With AM05, we obtain for monoclinic CSi$_{7}$ [Cm] (remark: doubtful: it includes the strain energy of another functional's geometry) a formation energy from the elements of 0.20 eV/atom.
With DFT-PBEsol, we obtain for a freestanding sheet of ordered Mg$_{0.5}$Cd$_{0.5}$Cl$_{2}$ (biaxial strain ε$_{∥}$ = +0.75%) a VBM depth below vacuum of 7.92 eV.
With DFT-PBE, we obtain for monoclinic Al$_{4}$NbMo [P2] an average volume per atom of 16.2 Å³/atom.
With HSE06@PBE, we obtain for γ-Ca2SiO4 [Pnma] a calculated energy band gap of 6.05 eV.
Calculations on orthorhombic TaTi$_{3}$Si$_{4}$ [Pmmm] (uniaxial strain ε = -3.6% along [001]) with DFT-PBEsol yield a density of states within about 0.2 eV of the Fermi energy of 0.606 states/eV per atom, a strain energy per atom of 8.863 meV/atom and a uniaxial normal stress (compression negative) of -5.269 GPa.
With PET-MAD-S 1.6 (machine-learned potential), we obtain for orthorhombic Ti$_{2}$ZrHfO$_{8}$ [C222] (biaxially strained by +3% in the (001) plane) a strain energy per atom of 13.23 meV/atom and a mean biaxial stress (tension positive) of 5.542 GPa.
With DFT-PBE, we obtain for Ga2Al3 [C2/m] (-3.6% biaxial strain in the (001) plane, other dimensions held) a ⟨d$_{NN}$⟩ of 2.773 Å, a shortest bond length from Ga to its first coordination sphere of 2.766 Å and a maximum first-shell bond length around gallium of 2.951 Å.
With MACE-MPA-0 (machine-learned potential), we obtain for Lu2AsBi [R-3m] an average volume per atom of 26.3 Å³/atom.
With PBE+D3, we obtain for cubic ordered Al$_{0.75}$In$_{0.25}$As [P-43m] (remark: without LO-TO splitting) a highest phonon wavenumber at q = 0 (without LO–TO splitting) of 358 1/cm.
Calculations on orthorhombic AlB$_{3}$N$_{4}$ [Imm2] (external pressure of 2 GPa) with PBE+D3(BJ) yield an average volume per atom of 9.4 Å³/atom.
Calculations on orthorhombic B$_{5}$N$_{2}$P$_{3}$ [Imm2] with HSE06@PBE yield a calculated direct band gap of 1.568 eV.
With MS2, we obtain for tetragonal iron(II) oxide [I-4m2] (external pressure of 6 GPa) a calculated energy band gap of 0.00 eV.
Calculations on rhombohedral In$_{2}$NP [R3m] with DFT-PBE yield an average volume per atom of 21.0 Å³/atom.
With rev-vdW-DF2, we obtain for trigonal Ge$_{2}$SbGaTe$_{5}$ [P3m1] (biaxially strained by -2.4% in the (0001) plane) an average volume per atom of 27.7 Å³/atom.
With SevenNet-0 (machine-learned potential), we obtain for Zr3Sn3N8 [R-3m] a bulk modulus B$_{0}$ of 186 GPa.
With DFT-PBEsol, we obtain for monoclinic tetratantalum hafnium pentacarbide [C2/m] an average volume per atom of 11.2 Å³/atom.
Calculations on BaPbO2S [P4/mmm] with PW91 (remark: doubtful) yield a density of states within about 0.2 eV of the Fermi energy of 0.281 states/eV per atom.
With DFT-PBEsol, we obtain for hexagonal niobium diboride (biaxially strained by -1.2% in the (0001) plane) an out-of-plane strain ε$_{⊥}$ for the (0001) orientation of 1.013 %.
Calculations on a freestanding sheet of InB$_{2}$N$_{3}$ (in-plane uniaxial ε = +3%, ⊥ shortest lattice translation) with DFT (LDA) yield an electron affinity χ of 2.30 eV.
Calculations on tetragonal GaInSc$_{3}$N$_{5}$ [I4mm] (uniaxial strain ε = +1% along [001]) with DFT (r2SCAN) yield a calculated energy band gap of 0.82 eV.
Calculations on tetragonal FeAuK$_{2}$H$_{6}$ [P4/mmm] with PET-OMat-S (machine-learned potential) yield a C$_{44}$ of 19.78 GPa, a ν$_{H}$ of 0.213, a polycrystalline longitudinal elastic wave velocity v$_{l}$ of 3.933 km/s, a speed of sound (shear waves, polycrystal) of 2.374 km/s and a Debye temperature from elastic constants of 337.3 K.
Calculations on rhombohedral ordered Sc$_{0.5}$In$_{0.5}$N [R-3m] with RPBE yield a harmonic mean of the directional hole effective masses of 0.429 mₑ.
Calculations on β′-AgZn [Pm-3m] (+2% biaxial strain in the (001) plane, other dimensions held) with MS2 yield a density of states within about 0.2 eV of the Fermi energy of 0.249 states/eV per atom and a ⟨v$_{F}$⟩ of 13.99 10⁵ m/s.
With DFT-PBE, we obtain for Cu4Cl3Br [P4/mmm] (remark: doubtful: it includes the strain energy of another functional's geometry) a formation energy from the elements of 0.11 eV/atom.
Calculations on a sheet of CrCl3 (+3% biaxial strain in its plane) with DFT-PBEsol yield an electron affinity χ of 4.98 eV.
With MACE-MPA-0 (machine-learned potential), we obtain for tetragonal Al$_{2}$CuCo [P4/mmm] a bulk modulus B$_{0}$ of 157 GPa.
With DFT (LDA), we obtain for tetragonal SnBaO$_{2}$S [P4/mmm] (external pressure of 6 GPa) (remark: doubtful) a density of states within about 0.2 eV of the Fermi energy of 0.075 states/eV per atom.
Calculations on ScInAl2N4 [P3m1] with MACE-MPA-0+D3(BJ) (machine-learned potential) yield an average volume per atom of 12.5 Å³/atom.
With DFT-PBEsol, we obtain for monoclinic Nb$_{3}$Ta$_{2}$HfC$_{6}$ [Cm] (biaxially strained by +3% in the (100) plane) an a-axis length of 16.18 Å, a b of 3.254 Å, a unit-cell parameter c of 5.640 Å, a calculated density of 10.63 g/cc, a ⟨d$_{NN}$⟩ of 2.248 Å and a shortest bond length from Ta to its first coordination sphere of 2.233 Å.
Calculations on hexagonal Zr$_{3}$Si$_{3}$P$_{8}$ [P-6] (external pressure of 5 GPa) with DFT (r2SCAN) yield an average volume per atom of 18.6 Å³/atom.
Calculations on cubic zinc telluride [F-43m] (biaxially strained by +3% in the (001) plane) with DFT-PBEsol (remark: without LO-TO splitting) yield a highest phonon wavenumber at q = 0 (without LO–TO splitting) of 178 1/cm. Measurements on unstrained ZnTe (zinc blende, F-43m) find a highest zone-centre phonon of 177 cm⁻¹ (single crystal, 300 K, off-resonance Raman).
With DFT (r2SCAN), we obtain for orthorhombic niobium(V) oxide [Cmmm] an average volume per atom of 13.8 Å³/atom. When Nb2O5 (C2/c) is measured, the volume is 11.91 Å³/atom (diffraction).